Computed values

formula	symmetry	case	theory	remark	result	observed
Ge-III	-	-	TPSS	-	onset of the high-absorption region (α ≥ 10/μm) 0.938 eV; reflectance (589 nm) 65.92 %; refractive index at 589 nm 5.504; k (589 nm) 4.722; refractive index at 193 nm 0.738; k (193 nm) 2.538	Ge (Fd-3m): refractive index 4.05 (at 3000 nm, 293 K)
Ir<sub>2</sub>Co<sub>3</sub>	I4/mmm, No. 139	-	PET-OMat-S (machine-learned potential)	-	compression modulus 195 GPa	-
V2Ru3Ir3	R-3m	2 + 2 superlattice	MACE-MPA-0 (machine-learned potential)	-	E<sub>f</sub> -0.29 eV per atom	-
CuPdAu<sub>2</sub>Ni<sub>2</sub>Sn<sub>4</sub>	P3m1, No. 156	(2,2) superlattice	optPBE-vdW	doubtful: it includes the strain energy of another functional's geometry	E<sub>f</sub> -0.12 eV per atom	-
SnSi3	I-42d	-	PBEsol	-	mean atomic volume 23.1 Å³/atom	-
Ta<sub>5</sub>Nb<sub>5</sub>Mn<sub>2</sub>	Pmmm, No. 47	(1,1) superlattice	AM05	-	N(E) within ~0.4 eV of E<sub>F</sub> 1.048 states/eV per atom	-
NbVMoAl	Ama2, No. 40	-	v2-sregTM	doubtful: the average over energy may be far from the value at the Fermi level itself, and can even change the other way	N(E) within ~0.4 eV of E<sub>F</sub> 1.118 states/eV per atom	-
YLuNb<sub>2</sub>O<sub>8</sub>	P-1, No. 2	(2,2) superlattice	PBEsol	-	E<sub>f</sub> -3.27 eV per atom	-
TiRhCu	Cmcm	-	SevenNet-0 (machine-learned potential)	doubtful: it relaxed to a cell whose proportions differ from the given one's by over 8%	E<sub>f</sub> -0.56 eV per atom	-
Bi2O3	P-3m1	-	PBEsol	-	arithmetic mean of the Voigt and Reuss shear moduli 35.65 GPa; modulus of elasticity (Hill average) 97.77 GPa; C11 192.2 GPa; C12 122.8 GPa; C13 98.23 GPa; C33 142.3 GPa	Bi2O3 (β (tetragonal)): Young's modulus 90 GPa (490 nm film on fused quartz, (021) oriented, nanoindentation)
HgGeSb<sub>2</sub>	I-42d, No. 122	-	r²SCAN	-	N(E) within ~0.4 eV of E<sub>F</sub> 0.087 states/eV per atom	-
Zr2WSiGe	Pmc21	2 + 2 superlattice	PBEsol	-	E<sub>f</sub> -0.74 eV per atom	-
VB	Pnma, No. 62	-	PET-MAD-S 1.6 (machine-learned potential)	-	mean atomic volume 9.0 Å³/atom	VB (Cmcm): volume 9.16 Å³/atom (295 K, diffraction)
Hf<sub>3</sub>Zr<sub>3</sub>PtPd	R-3, No. 148	(2,2) superlattice	PET-OMat-S (machine-learned potential)	-	compression modulus 117 GPa	-
Y<sub>3</sub>Sc<sub>3</sub>Zn<sub>2</sub>N<sub>2</sub>	R-3m, No. 166	(1,1) superlattice	PBEsol	-	calculated bandgap 0.00 eV	-
ZnHfO<sub>3</sub>	R3c, No. 161	-	PBEsol	-	electron effective mass m* 0.39 m_0	-
Nb6TeS	F4132	2 + 2 superlattice	r2SCAN+SOC	-	mean atomic volume 17.2 Å³/atom	-
ZrTiSe2S2	P21/m	2 + 2 superlattice	HSE06+D3(BJ)	-	calculated bandgap 0.48 eV	-
Fe<sub>6</sub>AlCd	Pm-3, No. 200	(1,1) superlattice	PBEsol+DMFT	-	largest local d moment surviving at long times in the paramagnet 1.704 Bohr magnetons; largest instantaneous d-electron local moment 2.298 Bohr magnetons; quasiparticle mass enhancement factor m*/m<sub>b</sub> 4.076	-
PbTlSeBr	R3m, No. 160	-	r2SCAN+rVV10	-	density 7.310 g cm⁻³; mean nearest-neighbour distance 3.096 Å; lattice constant a 4.341 Å; unit-cell parameter c 23.82 Å; mean Pb–neighbor distance (6 nearest neighbors) 3.099 Å	-
RbKAuP	Ama2	-	PBEsol	-	E<sub>f</sub> -0.45 eV per atom	-
CrMoP<sub>2</sub>	P-6m2, No. 187	(2,2) superlattice	HSE06	-	N(E) within ~0.4 eV of E<sub>F</sub> 0.331 states/eV per atom; arithmetic mean of the Voigt and Reuss shear moduli 171.2 GPa; modulus of elasticity (Hill average) 411.2 GPa; Voigt-Reuss-Hill Poisson ratio ν<sub>VRH</sub> 0.201; longitudinal wave velocity of the polycrystalline aggregate 8.262 km s⁻¹; transverse elastic wave velocity in the polycrystal 5.054 km s⁻¹	-
LaCuHgAu	Amm2, No. 38	(1,1) superlattice	HSE06	-	mean atomic volume 22.9 Å³/atom	-
PtGeSe	P2<sub>1</sub>3, No. 198	-	r²SCAN	-	mean atomic volume 18.6 Å³/atom	PtGeSe (Pca21): volume 18.24 Å³/atom (diffraction)
Ta4FeP	P4/mcc	-	PBEsol	-	mean atomic volume 15.4 Å³/atom	-
zinc blende GaN	-	-	PBEsol	-	lattice constant a 4.497 Å; density 6.117 g cm⁻³; mean nearest-neighbour distance 1.947 Å; mean Ga–neighbor distance (4 nearest neighbors) 1.947 Å	a = 4.5 Å (zincblende, 298 K), density 6.095 g/cm³ (zincblende)
CuNiO<sub>2</sub>	Pmmm, No. 47	(1,1) superlattice	r²SCAN	-	compression modulus 184 GPa	-
NaCuMnTe<sub>2</sub>	P3m1, No. 156	-	BEEF-vdW	-	m<sub>h</sub>* (harmonic average over directions) 0.312 m_0; maximum atom-resolved spin moment 4.217 Bohr magnetons	-
V<sub>3</sub>Mo<sub>3</sub>RhGa	R3, No. 146	(1,1) superlattice	PBEsol	-	E<sub>f</sub> -0.20 eV per atom	-
Cr<sub>3</sub>Mo<sub>3</sub>Ge<sub>2</sub>	R32, No. 155	(1,1) superlattice	r²SCAN	-	N(E) within ~0.4 eV of E<sub>F</sub> 0.638 states/eV per atom	-
La2Ir3NiAs2P2	P-4m2	1 + 1 superlattice	PBEsol+DMFT	-	largest local d moment surviving at long times in the paramagnet 0.100 Bohr magnetons; largest instantaneous d-electron local moment 0.995 Bohr magnetons; quasiparticle mass enhancement factor m*/m<sub>b</sub> 1.084	-
IrCo4	I4/m	-	PBEsol	-	spin polarization near E<sub>F</sub> -11.89 %; maximum atom-resolved spin moment 1.222 Bohr magnetons	-